Calculated properties

| Crystal | Symmetry | Case | experiment | Method | Remark | Result |
|---|---|---|---|---|---|---|
| Cs2NH5 | Cm | - | - | DFT-PBEsol | - | hole conductivity effective mass (directional harmonic mean) 1.095 m_e; shear modulus (VRH average) 3.91 GPa; Hill Young's modulus EH 10.33 GPa; Voigt-Reuss-Hill Poisson ratio ν_VRH 0.323; polycrystalline longitudinal elastic wave velocity vl 2.218 km s⁻¹; polycrystalline shear wave velocity 1.135 km s⁻¹ |
| MgTiNb2O8 | C2 | neutral vacancy on the Nb sublattice (V_Nb) (4-fold site), 24-atom cell, chemical potentials of the pure elements | - | r2SCAN+D3(BJ)-ATM | - | E_form 16.56 eV |
| Y5AgZn2 | Fmmm | Lu replacing Y (Lu_Y) (15-fold site), sublattice concentration 1/20 | - | DFT-HSE06 | - | average DOS within approximately ±0.4 eV of the Fermi level 0.820 states/eV per atom |
| Ge2ZrF8 | C2/m | - | - | r2SCAN+rVV10 | - | hole conductivity effective mass (directional harmonic mean) 1.571 m_e |
| (110) Y3Pt2Ni surface | P4/mmm | 12.1-Å-thick slab | - | DFT-PBEsol | - | average DOS within approximately ±0.2 eV of the Fermi level 0.663 states/eV per atom |
| (010) Ba2RuO2Se2 surface | C2/m | 6.0-Å-thick slab | - | DFT-r2SCAN | - | calculated Eg 0.00 eV |
| B6N3P2As | P3m1 | neutral vacancy on the N sublattice (V_N) (site 2 of 3), 48-atom cell, chemical potentials of the pure elements | - | DFT-PBEsol | doubtful: the cell, or its vacuum, may be too small for this result | E_form 3.08 eV |
| monoclinic lanthanum orthophosphate | - | Cl replacing O (Cl_O) (site 2 of 4), sublattice concentration 1/16 | undoped LaPO4 (P21/c): optical gap = 8.0 eV (host exciton creation energy near 10 K) | PBEsol+D3 | doubtful | calculated largest spacing between adjacent energy levels near the Fermi level 1.705 eV |
| (100) MnBiS2Br surface | C2/m | 6.2-Å-thick slab | - | DFT-HSE06 | not the ground state | calculated Eg 1.20 eV |
| Nb3S4 | P63/m | - | - | r2SCAN+D3(BJ)-ATM | - | average DOS within approximately ±0.4 eV of the Fermi level 0.406 states/eV per atom |
| Yb2Ni4As3P | Amm2 | - | - | DFT-r2SCAN | - | ΘD (elastic) 322.9 K |
| Ag5Cu | P4/mmm | neutral Ag self-interstitial (Ag_i), 24-atom supercell | - | DFT-HSE06 | - | average DOS within approximately ±0.4 eV of the Fermi level 0.219 states/eV per atom |